Simulation summary

[r²SCAN] Pt3NiGeSi3 in Pm, at 5 GPa: electronic density of states near the Fermi level (within about 0.2 eV) = 0.259 states/eV per atom
[GW (G₀W₀@PBE)] CuAu-ordered GaP0.5As0.5 in P-4m2, no. 115: calculated electronic band gap = 1.67 eV [measured: GaP0.5As0.5 (alloy, F-43m): band gap 2.0 eV (300 K)]
[GGA-PBEsol] GaRu2Al in Fm-3m, on the lattice of GaNi2Al: elastic tensor component C44 = 205.4 GPa, Poisson's ratio (Voigt–Reuss–Hill average) = 0.309, polycrystalline P-wave velocity = 7.505 km/s, transverse sound velocity vt of the polycrystalline aggregate = 3.943 km/s, Debye temperature from elastic wave velocities = 577.2 K
[GGA-PBEsol] In1 La1 O8 V2 in I-4m2, no. 119 (remark: doubtful): harmonic mean of the directional hole effective masses = 1.703 m0
[GGA-PBEsol] rutile SnO2 in P42/mnm, +2% uniaxial strain along [100]: harmonic mean of the directional hole effective masses = 1.583 m0, strain energy = 1.589 meV atom⁻¹, uniaxial stress σ (positive in tension) = 2.223 GPa
[GFN1-xTB (tight binding)] 2H-WSe2: V/N = 18.9 Å3/atom [measured: volume 20.26 Å³/atom (diffraction)]
[GGA-PBEsol] CdSb2SnS6, sheet: VBM depth below vacuum = 5.66 eV
[GGA-PBEsol] K2MgHgBr6 in P4/mmm, at 4.5 GPa: electronic density of states near the Fermi level (within about 0.2 eV) = 0.044 states/eV per atom